- Al2In3P3Sb2 (Cm): LDA theoretical widest band gap in the vicinity of the Fermi level 0.319 eV, theoretical gap between the highest occupied and lowest unoccupied levels 0.319 eV
- AlAsIn2P2 (P3m1), neutral In vacancy (V_{In}) (site 1 of 4), supercell of 48 atoms: rMS-RPBEl theoretical widest band gap in the vicinity of the Fermi level 0.676 eV, theoretical gap between the highest occupied and lowest unoccupied levels 0.000 eV
- cesium sodium yttrium chloride (Cs2NaYCl6) (Fm-3m), neutral H interstitial defect (H_{i}), supercell of 30 atoms: HISS theoretical widest band gap in the vicinity of the Fermi level 5.248 eV, theoretical gap between the highest occupied and lowest unoccupied levels 5.248 eV, net spin magnetic moment per cell 1 μ_B, largest on-site spin moment 0.834 μ_B
- AlInN2 (Cm), Zn-for-Al substitution (Zn_{Al}) (site 2 of 3), substitution level 1/8: HSE06 theoretical widest band gap in the vicinity of the Fermi level 2.083 eV, theoretical gap between the highest occupied and lowest unoccupied levels 0.000 eV [measured: Al0.5In0.5N (alloy, wurtzite, P63mc): optical gap = 2.56 eV (film, sputtered on sapphire, degenerate n-type 10^20-10^21 cm-3, Burstein-Moss shifted)]
- TiSnS4 (P3m1), neutral S interstitial, 36-atom cell: HSE06+D3(BJ) theoretical widest band gap in the vicinity of the Fermi level 0.810 eV, theoretical gap between the highest occupied and lowest unoccupied levels 0.810 eV
- Hg2Zn4S3Se3 (P1): sX-LDA theoretical widest band gap in the vicinity of the Fermi level 1.222 eV, theoretical gap between the highest occupied and lowest unoccupied levels 1.222 eV
- beta-CCuNS (P6_3mc): SCAN+rVV10 theoretical widest band gap in the vicinity of the Fermi level 2.158 eV, theoretical gap between the highest occupied and lowest unoccupied levels 2.158 eV [measured: band gap = 3.6 eV]
- Hg2Se5Zn3 (Cm), Cl-for-Se substitution (Cl_{Se}) (site 2 of 5), substitution level 1/15: HSE06 theoretical widest band gap in the vicinity of the Fermi level 0.972 eV, theoretical gap between the highest occupied and lowest unoccupied levels 0.000 eV
- CdO2Sn (P1), neutral O vacancy (V_{O}) (next to 3 Cd and 1 Sn), supercell of 24 atoms: LAK theoretical widest band gap in the vicinity of the Fermi level 1.098 eV, theoretical gap between the highest occupied and lowest unoccupied levels 1.098 eV
- CsGaSe2 (C2/c): PBEsol theoretical widest band gap in the vicinity of the Fermi level 2.463 eV, theoretical gap between the highest occupied and lowest unoccupied levels 2.463 eV
- indium niobate (InNbO4) (Pnc2), Si-for-In substitution (Si_{In}), substitution level 1/4: B1WC theoretical widest band gap in the vicinity of the Fermi level 3.094 eV, theoretical gap between the highest occupied and lowest unoccupied levels 0.671 eV, net spin magnetic moment per cell 1 μ_B, largest on-site spin moment 0.695 μ_B
- Ag3P11 (Cm), Au-for-Ag substitution (Au_{Ag}) (site 3 of 3), substitution level 1/6: PBEsol theoretical widest band gap in the vicinity of the Fermi level 0.608 eV, theoretical gap between the highest occupied and lowest unoccupied levels 0.608 eV
- HS2Ta (R3m), Se-for-S substitution (Se_{S}) (site 1 of 2), substitution level 1/14: DD-RSH-CAM theoretical widest band gap in the vicinity of the Fermi level 2.718 eV, theoretical gap between the highest occupied and lowest unoccupied levels 2.718 eV
- IK5O2Pd (P4/mmm), Ca-for-K substitution (Ca_{K}) (14-fold site), substitution level 1/20: PBEsol theoretical widest band gap in the vicinity of the Fermi level 0.429 eV, theoretical gap between the highest occupied and lowest unoccupied levels 0.000 eV
- gamma-CdH2O2, Ga-for-Cd substitution (Ga_{Cd}), substitution level 1/6: HSE06 theoretical widest band gap in the vicinity of the Fermi level 3.094 eV, theoretical gap between the highest occupied and lowest unoccupied levels 0.000 eV [measured: CdH2O2 (P-3m1): band gap = 4.45 eV (nanostructure, 40 nm, optical absorption)]
- GaIn3N4 (P-4m2): HSE12s theoretical widest band gap in the vicinity of the Fermi level 1.035 eV, theoretical gap between the highest occupied and lowest unoccupied levels 1.035 eV